r2SCAN gives rhombohedral In2Ga2AlP5 in R3m a lattice constant a of 3.982 Å, a lattice parameter c of 49.00 Å, a D_calc of 4.078 g/cm3, a mean distance to the closest neighbouring atom of 2.408 Å, a smallest first-neighbour distance of aluminum of 2.366 Å and a largest Al–ligand distance in the first coordination shell of 2.413 Å. PBE gives hcp Al in P63/mmc a lattice constant a of 2.857 Å, a lattice parameter c of 4.703 Å, a D_calc of 2.695 g/cm3, a mean distance to the closest neighbouring atom of 2.857 Å, a smallest first-neighbour distance of aluminum of 2.857 Å and a largest Al–ligand distance in the first coordination shell of 2.872 Å. When Al (fcc, Fm-3m) is measured, the density is 2.702 g/cm³ (293 K). PBEsol predicts that hexagonal Y3CF5 in P-62m has a lattice constant a of 6.503 Å, a lattice parameter c of 3.488 Å, a D_calc of 4.857 g/cm3 and a mean distance to the closest neighbouring atom of 2.258 Å. PBE+U predicts that tetragonal Ba2SrV2O6 in I4/mmm has a lattice constant a of 4.013 Å and a lattice parameter c of 21.08 Å. PBEsol predicts that α-GeTe in R3m (+1.6% biaxial strain in the (0001) plane) has a lattice constant a of 4.230 Å, a lattice parameter c of 10.33 Å, a D_calc of 6.230 g/cm3, a mean distance to the closest neighbouring atom of 2.853 Å, a smallest first-neighbour distance of germanium of 2.853 Å and a largest Ge–ligand distance in the first coordination shell of 3.138 Å. When unstrained GeTe (R3m) is measured, the density is 6.14 g/cm³. When unstrained GeTe (rhombohedral, R3m) is measured, a = 4.156, c = 10.663 Å (hexagonal axes). rev-vdW-DF2 predicts that rhombohedral TlSbPF in R3m (-1.5% uniaxial strain along [1-100]) has a lattice constant a of 3.823 Å, a lattice parameter c of 22.35 Å, a D_calc of 6.564 g/cm3, a mean distance to the closest neighbouring atom of 2.592 Å, a smallest first-neighbour distance of fluorine of 2.568 Å and a largest F–ligand distance in the first coordination shell of 2.573 Å. r2SCAN predicts that monoclinic Sn2Si4C5Ge in Pm has a lattice constant a of 4.596 Å, a unit-cell parameter b of 3.184 Å, a lattice parameter c of 10.86 Å, a D_calc of 5.042 g/cm3, a mean distance to the closest neighbouring atom of 1.987 Å and an angle between the a and c axes of the conventional cell of 91.15 °. PBEsol predicts that Pd2Ni2SiGe3 in Pm (+3% biaxial strain in the (001) plane) has a lattice constant a of 5.649 Å, a unit-cell parameter b of 3.590 Å, a lattice parameter c of 5.748 Å, a D_calc of 8.210 g/cm3, a mean distance to the closest neighbouring atom of 2.396 Å and a smallest first-neighbour distance of germanium of 2.402 Å. PBEsol gives Na2TiO3 in C2/c a lattice constant a of 5.301 Å, a unit-cell parameter b of 9.185 Å, a lattice parameter c of 10.90 Å, a D_calc of 3.601 g/cm3, a mean distance to the closest neighbouring atom of 2.070 Å and an angle between the a and c axes of the conventional cell of 99.67 °. Experiment gives Na2TiO3 (phase not stated) a density of 3.19 g/cm³. PBEsol gives Ruddlesden–Popper Li2La2Ti3O10 a lattice constant a of 3.836 Å, a lattice parameter c of 26.25 Å, a D_calc of 5.118 g/cm3, a mean distance to the closest neighbouring atom of 1.976 Å, a smallest first-neighbour distance of lanthanum of 2.511 Å and a largest La–ligand distance in the first coordination shell of 2.866 Å. When it is measured, a = 3.83, c = 26.56 Å (powder X-ray diffraction). PBE predicts that an isolated sheet of Ge4Te3Se has a lattice constant a of 8.359 Å, a unit-cell parameter b of 8.749 Å, a mean distance to the closest neighbouring atom of 2.661 Å and a thickness t measured between outermost atomic centres of 3.066 Å. r²SCAN+D3(BJ) predicts that Pt4Se7Te in Cm (-0.8% biaxial strain in the (001) plane) has a lattice constant a of 10.30 Å, a unit-cell parameter b of 7.487 Å, a lattice parameter c of 8.370 Å, a D_calc of 9.575 g/cm3, a mean distance to the closest neighbouring atom of 2.524 Å and a smallest first-neighbour distance of platinum of 2.504 Å.